First-principles data

Ba2Ag2Se3 in C2/m by N12 -> atomic volume 27.8 Å^3/atom
GeO2 in I4_1/amd by DFT (r2SCAN) -> atomic volume 10.4 Å^3/atom; vs experiment: GeO2 (P42/mnm): volume = 9.21 Å³/atom (diffraction)
LiAlSiO4 in I-4 by PET-MAD-S 1.6 (machine-learned potential) -> atomic volume 11.5 Å^3/atom; vs experiment: LiAlSiO4 (Pna21): volume = 11.54 Å³/atom (diffraction)
ordered NbSe1.75S0.25 in R3m by r²SCAN+D3(BJ)-ATM -> atomic volume 22.1 Å^3/atom
Cd2MgHg2ZnS6 in Cm, -2% isotropic strain within the (001) plane by DFT (PBEsol) -> atomic volume 23.1 Å^3/atom
ordered Mg0.25Cd0.75O in P-43m by MACE-MPA-0 (machine-learned potential) -> atomic volume 15.7 Å^3/atom
LaMo5 in P4/mmm by DFT (r2SCAN) -> atomic volume 18.1 Å^3/atom
LuGaO3 in R32 by DFT-LDA -> atomic volume 11.4 Å^3/atom
Ta2NbRu6Pt3 in C2/m, at 2 GPa by DFT (r2SCAN) -> atomic volume 14.7 Å^3/atom
Sn2Cd2SeTe3 in R3m by r²SCAN+rVV10 -> atomic volume 28.3 Å^3/atom
ordered Ge0.5Si0.5O2 in Cmmm by SevenNet-0 (machine-learned potential) -> atomic volume 8.9 Å^3/atom
CsAuSe3 in C2/c by DFT (PBEsol) -> atomic volume 30.2 Å^3/atom; vs experiment: volume = 31.67 Å³/atom (diffraction)
Mg3ZnO4 in I-42m by PET-MAD-S 1.6 (machine-learned potential) -> atomic volume 11.8 Å^3/atom
antiperovskite Mg3NAs in Pm-3m by TM -> atomic volume 14.7 Å^3/atom
LaScIn2O6 in R-3, uniaxial strain ε = -1.6% along [11-20] by r²SCAN+rVV10 -> atomic volume 14.9 Å^3/atom
TaWRu in Amm2 by DFT (r2SCAN) -> atomic volume 15.8 Å^3/atom